| Crystal | Symmetry | Case | Theory | Result | expt. |
|---|---|---|---|---|---|
| orthorhombic Hf2NbTl | Cmcm | - | PET-OMat-S (machine-learned potential) | lowest optical phonon frequency at Γ (imaginary shown as negative) 53.16 cm-1 | - |
| Sc2Fe7 | C2/m | - | PET-OMat-S (machine-learned potential) | lowest optical phonon frequency at Γ (imaginary shown as negative) 120.2 cm-1 | - |
| orthorhombic MnRhNiGa | Pmmm | - | DFT (PBEsol) | lowest optical phonon frequency at Γ (imaginary shown as negative) 138.3 cm-1 | - |
| c-BN | - | (111) biaxial strain, ε = +1% | DFT (PBEsol) | lowest optical phonon frequency at Γ (imaginary shown as negative) 1014 cm-1; direction-averaged optical dielectric constant 4.652; mean long-wavelength refractive index 2.157; birefringence (ne − no) -0.016 | unstrained BN (F-43m): electronic permittivity = 4.46; unstrained BN (hexagonal layered (hBN), P63/mmc): size of the birefringence = 0.9 (single crystal, at 250 nm, optically negative, imaging spectroscopic ellipsometry); unstrained BN (zincblende, F-43m): refractive index = 2.117 (nominally at 540-590 nm) |
| monoclinic MgRhSi2 | P21/m | - | DFT (PBEsol) | lowest optical phonon frequency at Γ (imaginary shown as negative) 101.9 cm-1 | - |
| Sc3SiCP2N | Pm | - | MACE-MPA-0 (machine-learned potential) | lowest optical phonon frequency at Γ (imaginary shown as negative) 101.0 cm-1 | - |
| tetragonal W2VO6 | P42/mnm | - | hybrid DFT (HSE06) | lowest optical phonon frequency at Γ (imaginary shown as negative) 44.62 cm-1 | - |
| CO2 | P21/c | - | DFT (PBEsol) | lowest optical phonon frequency at Γ (imaginary shown as negative) -210.4 cm-1; direction-averaged optical dielectric constant 3.439; mean long-wavelength refractive index 1.855 | CO2 (cubic): refractive index = 1.4 (at 589 nm, solid CO2) |
| CdSnSeTe | - | atomically thin sheet | DFT (PBEsol) | lowest optical phonon frequency at Γ (imaginary shown as negative) 12.16 cm-1 | - |
| orthorhombic CuAsS | Pbcn | - | PET-OMat-S (machine-learned potential) | lowest optical phonon frequency at Γ (imaginary shown as negative) 30.23 cm-1 | - |
| orthorhombic Hf2TaGe6 | C222 | - | MACE-MPA-0 (machine-learned potential) | lowest optical phonon frequency at Γ (imaginary shown as negative) 92.16 cm-1 | - |
| tetragonal VNi5Cu2 | I4/mmm | - | MACE-MPA-0 (machine-learned potential) | lowest optical phonon frequency at Γ (imaginary shown as negative) 138.3 cm-1 | - |
| rhombohedral NaNCO | R3m | under an applied pressure of 12 GPa | DFT (PBEsol) | lowest optical phonon frequency at Γ (imaginary shown as negative) 173.5 cm-1; direction-averaged optical dielectric constant 2.445; mean long-wavelength refractive index 1.563; birefringence (ne − no) 0.272 | NaNCO (F5_1 type, R3m) at ambient pressure: refractive index = 1.627 (at 589 nm, along c) |
| Sr3Li2Zn2Sb4 | P-3m1 | - | DFT (PBEsol) | lowest optical phonon frequency at Γ (imaginary shown as negative) 22.69 cm-1 | - |
| rhombohedral Cs3K2AgSb2 | R-3m | - | DFT (PBEsol) | lowest optical phonon frequency at Γ (imaginary shown as negative) 34.89 cm-1 | - |
| rhombohedral MgCd2Zn4Te7 | R3m | - | PET-OMat-S+D3(BJ) (machine-learned potential) | lowest optical phonon frequency at Γ (imaginary shown as negative) 17.58 cm-1 | - |